Simulation summary

1. ThSb2 [Cmme], As substituting for Sb (5-fold site), under +1.5% of biaxial strain in the (110) plane, 1 in 16: PBEsol lattice parameter a 6.097 angstrom, cell length b 6.267 angstrom, lattice parameter c 9.134 angstrom, average nearest-neighbor distance at the 5-coordinate dopant site 3.122 angstrom, relative variation of the volume per atom -0.636 %
2. In2NP [P3m1]: PBE lattice parameter a 3.876 angstrom, lattice parameter c 6.453 angstrom, calculated density 5.433 g/cm3, avg. NN distance r$_{NN}$ 2.296 angstrom, minimum interatomic distance 2.191 angstrom
3. cubic AcH$_2$ (actinium dihydride) [Fm$\bar{3}$m], H-site N, 1 in 32: r2SCAN lattice parameter a 5.934 angstrom, average nearest-neighbor distance at the 4-coordinate dopant site 2.469 angstrom, relative variation of the volume per atom 0.889 %
4. hexagonal CoNi [P$\bar{6}$m2], Co-site Au, 1 in 18: PBEsol lattice parameter a 2.466 angstrom, lattice parameter c 4.016 angstrom, average nearest-neighbor distance at the 12-coordinate dopant site 2.532 angstrom, relative variation of the volume per atom 1.923 %
5. cubic perovskite CsCaF3 [Pm-3m]: PBEsol lattice parameter a 4.498 angstrom; vs measured: a = 4.523 Å (cubic perovskite, X-ray powder diffraction)
6. monoclinic AuSe (gold monoselenide) [C2/m]: LDA lattice parameter a 7.400 angstrom, cell length b 3.729 angstrom, lattice parameter c 6.535 angstrom, calculated density 10.88 g/cm3, avg. NN distance r$_{NN}$ 2.475 angstrom, conventional-cell β 110.9 degrees; vs measured: a = 8.363 Å (powder X-ray diffraction, on the paper's own axes)
7. GeSiN2O [Cm]: PBE lattice parameter a 5.675 angstrom, cell length b 9.168 angstrom, lattice parameter c 5.034 angstrom
8. orthorhombic ordered IrGe$_{0.25}$Si$_{0.75}$ [Pmc2$_1$], Si-site As (site 2 of 3), 8.33% As: PBEsol lattice parameter a 3.378 angstrom, cell length b 12.45 angstrom, lattice parameter c 5.529 angstrom, average nearest-neighbor distance at the 8-coordinate dopant site 2.600 angstrom, relative variation of the volume per atom 0.892 %
9. tetragonal MgNbO$_6$Ta [P$\bar{4}$2$_1$m], Nb-site Mo, 1 in 4: r2SCAN lattice parameter a 4.709 angstrom, lattice parameter c 9.213 angstrom, average nearest-neighbor distance at the 6-coordinate dopant site 1.976 angstrom, relative variation of the volume per atom -0.471 %
10. rhombohedral AlGa$_2$InO$_6$ [R3]: PBE lattice parameter a 5.123 angstrom, lattice parameter c 13.80 angstrom
11. monoclinic CdMgO$_4$Zn$_2$ [Pm]: LDA lattice parameter a 5.292 angstrom, cell length b 3.272 angstrom, lattice parameter c 11.49 angstrom
12. orthorhombic InNa$_3$O$_2$ [Pmmm], In-site Pb, 1 in 4: r2SCAN lattice parameter a 3.332 angstrom, cell length b 4.454 angstrom, lattice parameter c 6.930 angstrom, average nearest-neighbor distance at the 2-coordinate dopant site 2.442 angstrom, relative variation of the volume per atom 0.830 %
13. rhombohedral CNZr$_2$ [R$\bar{3}$m], N-site Se, 1 in 7: PBEsol lattice parameter a 3.307 angstrom, lattice parameter c 16.24 angstrom, average nearest-neighbor distance at the 6-coordinate dopant site 2.529 angstrom, relative variation of the volume per atom 4.403 %
14. tetragonal CdPPt$_5$ [P4/mmm]: PBE lattice parameter a 3.973 angstrom, lattice parameter c 7.132 angstrom, calculated density 16.50 g/cm3, avg. NN distance r$_{NN}$ 2.551 angstrom, average distance d$_{avg}$ from P to the 8 nearest atoms 2.447 angstrom
15. rhombohedral MgPbSSe [R3m]: PBEsol lattice parameter a 3.983 angstrom, lattice parameter c 20.00 angstrom
16. tetragonal PdPtSi [I$\bar{4}$m2]: PBEsol lattice parameter a 4.035 angstrom, lattice parameter c 5.589 angstrom, calculated density 12.03 g/cm3, avg. NN distance r$_{NN}$ 2.454 angstrom, minimum interatomic distance 2.454 angstrom
17. Pb2STe [R-3m]: PBEsol lattice parameter a 4.364 angstrom, lattice parameter c 21.32 angstrom
18. 3C-silicon carbide [F$\bar{4}$3m]: PBE lattice parameter a 4.379 angstrom, calculated density 3.171 g/cm3, avg. NN distance r$_{NN}$ 1.896 angstrom, average distance d$_{avg}$ from C to the 4 nearest atoms 1.896 angstrom; vs measured: a = 4.359 Å (3C, 300 K), density = 3.217 g/cm³ (β, zincblende, x-ray)
19. CuAu-ordered In$_{0.5}$Ga$_{0.5}$Sb [P$\bar{4}$m2], Ga-site Al, 1 in 8: PBEsol lattice parameter a 4.462 angstrom, lattice parameter c 6.349 angstrom, average nearest-neighbor distance at the 4-coordinate dopant site 2.690 angstrom, relative variation of the volume per atom 0.173 %
20. cubic Fe$_3$Ge [Pm$\bar{3}$m]: PBEsol lattice parameter a 3.597 angstrom, calculated density 8.568 g/cm3, avg. NN distance r$_{NN}$ 2.544 angstrom, minimum interatomic distance 2.544 angstrom; vs measured: a = 3.66 Å (cubic L1_2 (ε1))
21. InNZr$_2$ MAX phase, In-site Ge, 1 in 8: PBEsol lattice parameter a 3.256 angstrom, lattice parameter c 14.69 angstrom, average nearest-neighbor distance at the 12-coordinate dopant site 3.140 angstrom, relative variation of the volume per atom -1.150 %
22. tetragonal CNbW [P4/nmm], Nb-site Ta, 1 in 8: r2SCAN lattice parameter a 3.207 angstrom, lattice parameter c 7.643 angstrom, average nearest-neighbor distance at the 5-coordinate dopant site 2.233 angstrom, relative variation of the volume per atom -0.104 %
23. zinc-blende CdSe [F-43m]: r2SCAN lattice parameter a 6.138 angstrom, calculated density 5.496 g/cm3, avg. NN distance r$_{NN}$ 2.658 angstrom, minimum interatomic distance 2.658 angstrom; vs measured: a = 6.077 Å (zinc blende), density = 5.67 g/cm³ (zincblende)
24. tetragonal Co$_2$Si$_2$Zr [I4/mmm], Zr-site Hf, 1 in 5: PBEsol lattice parameter a 3.702 angstrom, lattice parameter c 9.570 angstrom, average nearest-neighbor distance at the 16-coordinate dopant site 2.943 angstrom, relative variation of the volume per atom -0.299 %
25. monoclinic PdPt$_3$Si$_4$ [Pm]: PBEsol lattice parameter a 5.560 angstrom, cell length b 3.579 angstrom, lattice parameter c 5.956 angstrom, calculated density 11.27 g/cm3, avg. NN distance r$_{NN}$ 2.423 angstrom, average distance d$_{avg}$ from Pd to the 10 nearest atoms 2.659 angstrom
26. Y2ScInN4 [I-4m2], Sn substituting for In, 1 in 4: PBEsol lattice parameter a 4.741 angstrom, lattice parameter c 9.370 angstrom, average nearest-neighbor distance at the 6-coordinate dopant site 2.321 angstrom, relative variation of the volume per atom -0.025 %
27. orthorhombic As$_3$BiGaIn$_3$ [Amm2], As-site Si (next to 2 Ga and 2 In), 1 in 12: r2SCAN lattice parameter a 4.286 angstrom, cell length b 8.751 angstrom, lattice parameter c 12.45 angstrom, average nearest-neighbor distance at the 4-coordinate dopant site 2.549 angstrom, relative variation of the volume per atom -0.740 %
28. CdInAlO4 [R3m], Sn substituting for Al, 1 in 4: PBE lattice parameter a 3.399 angstrom, lattice parameter c 27.57 angstrom, average nearest-neighbor distance at the 5-coordinate dopant site 2.057 angstrom, relative variation of the volume per atom 4.086 %
29. Ga3AlN2P2 [Cm], O substituting for N (next to 4 Ga), 1 in 8: r2SCAN lattice parameter a 11.62 angstrom, cell length b 3.561 angstrom, lattice parameter c 6.078 angstrom, average nearest-neighbor distance at the 4-coordinate dopant site 2.115 angstrom, relative variation of the volume per atom 0.917 %
30. NbMo3C2N2 [P3m1], S substituting for N (next to 3 Mo and 3 Nb), under +1.2% of biaxial strain in the (0001) plane, 1 in 8: PBE lattice parameter a 2.945 angstrom, lattice parameter c 11.55 angstrom, average nearest-neighbor distance at the 6-coordinate dopant site 2.354 angstrom, relative variation of the volume per atom 1.301 %
31. hexagonal Al$_2$CuN$_4$Si [P$\bar{6}$m2]: PBEsol lattice parameter a 3.164 angstrom, lattice parameter c 9.124 angstrom
32. Sn3GeO8 [Cmmm]: PBEsol lattice parameter a 6.610 angstrom, cell length b 6.637 angstrom, lattice parameter c 6.268 angstrom